DFT results

BLYP predicts that hexagonal close-packed zinc (at 20 GPa) has a V/N of 13.2 Å³ per atom. Experimentally, Zn (P63/mmc) at ambient pressure has a volume of 15.21 Å³/atom (diffraction).

DFT-PBE gives intermetallic Ir3Ag in P4/mmm a calculated electronic band gap of 0.00 eV.

DFT-PBEsol predicts that epsilon-titanium hydride has a density of states within about 0.2 eV of the Fermi energy of 0.381 states/eV per atom, an arithmetic mean of the Voigt and Reuss shear moduli of 25.85 GPa, a Young's modulus E in the Hill approximation of 73.35 GPa, a C11 of 235.8 GPa, a C12 of 110.9 GPa and a C13 of 126.6 GPa.

PET-OMAD-S (machine-learned potential) gives Sc2Al5Rh in I4/mmm a V/N of 16.3 Å³ per atom.